Crystal, Space group, System, Method, Remark, Result, observed
Cs2La2TeSe3, P3m1, -, HSE, -, calculated band gap Eg 2.37 eV, -
FeTlAl, I4mm, -, WC, doubtful: it includes the strain energy of another functional's geometry, ΔEf 0.33 eV per atom, -
Sr3HfFeRuO9, P3m1, -, GGA-PBEsol, -, ΔEf -2.48 eV per atom, -
HfNi₄Hg, "F4̄3m, no. 216", -, r²SCAN+rVV10, -, average volume per atom 13.0 A^3/atom, -
Pb2SnTiO6, P4/mmm, -, GW (G0W0@HSE06), -, calculated band gap Eg 3.58 eV, -
Ba₂YAgO₄, "P4/mmm, no. 123", under 10 GPa, HSEsol, -, calculated band gap Eg 2.79 eV, -
Ta₂Mo₅, "C2/m, no. 12", -, PET-OMAD-S (machine-learned potential), without LO-TO splitting, highest-frequency Γ mode without LO–TO splitting 259 cm^-1, -
Mo₃Ru₃AgAl, "Pmm2, no. 25", sheared by +1.5% between the [010] and [001] axes, SOGGA, -, electronic density of states near the Fermi level (within about 0.2 eV) 0.952 states/eV per atom; strain energy Es 0.557 meV atom⁻¹; shear component of the stress tensor 0.837 GPa, -
Sn₃CdS₄, "Pm3̄m, no. 221", -, r²SCAN, -, compression modulus 64 GPa, -
LiCdBN₂, "I4̄m2, no. 119", -, GGA-PBEsol, -, elastic modulus C13 70.93 GPa; elastic modulus C33 150.6 GPa; elastic modulus C44 9.76 GPa; polycrystalline Poisson's ratio ν (Hill average) 0.392; polycrystalline P-wave velocity 5.461 km/s; polycrystalline transverse sound velocity 2.304 km/s, -
CoCu₅Pd₃, "Imm2, no. 44", -, GGA-PBEsol, -, lattice parameter a 3.536 Å; unit-cell edge length b 8.030 Å; c-axis length 7.895 Å; density ρ 10.31 g cm⁻³; mean NN distance 2.553 Å, -
CaMoO4, I41/a, at 16 GPa, GLLB-SC, -, CBM effective mass 4.16 m_0, -
C₂₄H₂₈N₂O₄, "C2/c, no. 15", under 3 GPa, mTASK, -, calculated minimum direct band gap 1.906 eV, -
TiTaMoCo, "F4̄3m, no. 216", -, MACE-MPA-0 (machine-learned potential), -, polycrystalline P-wave velocity 5.466 km/s; polycrystalline transverse sound velocity 2.793 km/s; ΘD (elastic) 377.6 K, -
VCu₇, "Fm3̄m, no. 225", -, MACE-MPA-0 (machine-learned potential), -, polycrystalline P-wave velocity 4.922 km/s; polycrystalline transverse sound velocity 2.488 km/s; ΘD (elastic) 357.3 K, -
Nb₆C, "P3̄1m, no. 162", -, LDA, -, electronic density of states near the Fermi level (within about 0.2 eV) 0.986 states/eV per atom, -
Ga₄BN₄As, "R3m, no. 160", under 2 GPa, r²SCAN+rVV10, -, average volume per atom 12.2 A^3/atom, -
K2InYI6, R3, -, r²SCAN, -, ΔEf -1.58 eV per atom, -
Ca4TiN4, P-1, -, GGA-PBEsol, -, reciprocal of the direction-averaged inverse hole effective mass 1.515 m_0, -
Ag₅Sn₂, "P1̄, no. 2", "(010) plane strained biaxially by +1.6%, remaining dimensions unchanged", GGA-PBEsol, -, electronic density of states near the Fermi level (within about 0.2 eV) 0.326 states/eV per atom; strain energy Es 5.586 meV atom⁻¹; mean in-plane stress (negative in compression) 2.863 GPa, -
LuTa3O9, Pnma, -, HSE, -, calculated band gap Eg 4.28 eV, -
Ge₄SnSTe₂Se₂, "C2/m, no. 12", -, r²SCAN, doubtful: the gap is so narrow that the bands may be inverted, reciprocal of the direction-averaged inverse hole effective mass 0.069 m_0, -
Zr₆Mo, "R3̄, no. 148", -, PET-OMat-S (machine-learned potential), -, elastic modulus C44 6.91 GPa; polycrystalline Poisson's ratio ν (Hill average) 0.442; polycrystalline P-wave velocity 3.835 km/s; polycrystalline transverse sound velocity 1.235 km/s; ΘD (elastic) 149.6 K, -
FeSeO, P21/c, +1.2% biaxial strain in the (100) plane, PBEsol+DMFT, "doubtful: the run may have ended in a false, metastable or unconverged electronic or spin state", largest paramagnetic-state d-shell local moment at long times 0.595 μ_B; largest instantaneous d-shell magnetic moment 1.502 μ_B, -
KCu₄S₃, "P4/mmm, no. 123", biaxially strained by -1% in the (001) plane, LDA, -, electronic density of states near the Fermi level (within about 0.2 eV) 0.460 states/eV per atom, -
TaCo₄Al₃, "P4/mmm, no. 123", -, PBEsol+DMFT, -, largest paramagnetic-state d-shell local moment at long times 0.142 μ_B; largest instantaneous d-shell magnetic moment 1.393 μ_B; QP mass enhancement 1.296, -
TiMnRh₂, "P4/mmm, no. 123", -, GGA-PBEsol, not the ground state, ΔEf -0.51 eV per atom, -
C₁₄H₈Fe₂N₆O₄S₄, "P1̄, no. 2", under 8 GPa, rVV10, -, total magnetic moment per atom 0.05 μB/atom, -
UAu₂Si₂, "P4/nmm, no. 129", -, r²SCAN, not the ground state, electronic density of states near the Fermi level (within about 0.2 eV) 0.771 states/eV per atom; spin polarization near the Fermi level 64.84 %; largest local spin magnetic moment μ_spin 2.507 μ_B, "UAu2Si2 (I4/mmm): ordered moment = 0.9 μB (for U, give or take 0.1, in an up-up-down pattern of equal moments, at 2 K, by neutron diffraction and magnetisation, on a single crystal)"
MgHg₄S₅, "P3m1, no. 156", -3% [11̄00] uniaxial strain, r²SCAN, doubtful: the gap is so narrow that the bands may be crossed or inverted, calculated band gap Eg 0.07 eV, -
GaIn5P3Sb3, Pmm2, -, GGA-PBEsol, -, ΔEf -0.12 eV per atom, -
LaPd, "P6₃/mmc, no. 194", -, r²SCAN, -, average volume per atom 26.9 A^3/atom, -